intermetallic BaScHg2Al2 (space group P-3m1); SCAN; volume: 24.5 Å³/atom
LiAgO (space group F-43m); r2SCAN; volume: 12.7 Å³/atom
ordered W0.5Mo0.5O3 (space group R3m), +2% uniaxial strain along [0001]; AM05; volume: 14.1 Å³/atom
ordered Sc0.875Ga0.125N (space group Cmmm); r2SCAN; volume: 11.2 Å³/atom
AlGa3P2Sb2 (space group C2), -1% biaxial strain in the (100) plane; PET-OMAD-S (machine-learned potential); volume: 23.7 Å³/atom
AlGa3NP3 (space group Pm); PBEsol; volume: 17.4 Å³/atom
Ag2CdSe4Si (space group I-42m), +1% uniaxial strain along [001]; SevenNet-l3i5+D3(BJ) (machine-learned potential); volume: 25.4 Å³/atom
intermetallic TiTaAl2 (space group Cmmm); PBEsol; volume: 16.0 Å³/atom
strontium europium iridium germanide SrEuIr4Ge4 (space group Cmmm); r2SCAN; volume: 18.7 Å³/atom
sodium thallium niobium oxide Na2TlNbO4 (space group I-42m), -1% biaxial strain in the (001) plane; r2SCAN; volume: 16.5 Å³/atom
Ca3Ag2Cu (space group Cmmm); PET-MAD-S 1.6 (machine-learned potential); volume: 23.9 Å³/atom
S5SeSr6 (space group C2/m); optB88-vdW; volume: 28.3 Å³/atom
lithium titanium nitride Li2TiN2 (space group P-3m1), +1.2% uniaxial strain along [1-100]; LDA+U; volume: 8.5 Å³/atom
intermetallic CaMgAg2Zn (space group F222); r2SCAN+D3(BJ)-ATM+SOC; volume: 21.1 Å³/atom
strontium cadmium sulfide SrCd3S4 (space group P4/mmm); LDA; volume: 20.8 Å³/atom
BaAgSnSb (space group Cmcm); MACE-MPA-0 (machine-learned potential); volume: 30.9 Å³/atom
intermetallic TiVZn4 (space group P4/mmm); OFR2; volume: 13.9 Å³/atom
MgInAlO4 (space group R3m); MACE-MPA-0 (machine-learned potential); volume: 11.5 Å³/atom
CuV2O4 (space group Fd-3m); r2SCAN+rVV10 (remark: not the ground state); volume: 10.2 Å³/atom
cadmium iron copper oxide Cd3FeCu2O6 (space group C2/m); r2SCAN; volume: 11.6 Å³/atom
AsCo2S2Sb (space group P2_1), +2% uniaxial strain along [001]; PBEsol; volume: 15.1 Å³/atom
zinc blende aluminum phosphide, -1% uniaxial strain along [110]; PBEsol; volume: 20.4 Å³/atom
1T-tin diselenide, +3% uniaxial strain along [11-20]; r2SCAN+D3(BJ); volume: 26.6 Å³/atom; vs measured: unstrained SnSe2 (P-3m1): volume = 25.73 Å³/atom (diffraction)
barium indium telluride BaIn2Te4 (space group I422); PBEsol; volume: 36.1 Å³/atom
intermetallic Ru2Pt (space group Immm); HSE06; volume: 13.9 Å³/atom
hafnium ruthenium silicide HfRu2Si (space group Fm-3m); PBEsol; volume: 14.3 Å³/atom
intermetallic TaRh2Zn (space group P4/mmm); HSE06; volume: 14.6 Å³/atom
intermetallic NbGa (space group Cmcm); r2SCAN+SOC; volume: 16.5 Å³/atom
intermetallic Ta4Mo3 (space group P6/mmm); HSE12; volume: 17.3 Å³/atom
intermetallic Ir3Rh (space group P4/mmm); r2SCAN+SOC; volume: 14.1 Å³/atom
calcium iron silicide CaFe2Si2 (space group I4/mmm), -2% uniaxial strain along [100]; PET-OMat-S (machine-learned potential); volume: 15.3 Å³/atom
SiTeTi (space group P4/nmm); PBEsol; volume: 18.4 Å³/atom